Benchmark for Heusler TbCu2In

Volume: calculated: r2SCAN+rVV10 17.64 Å³/atom; PBEsol 17.49 Å³/atom; r2SCAN 17.91 Å³/atom | measured: 18.10 Å³/atom (diffraction)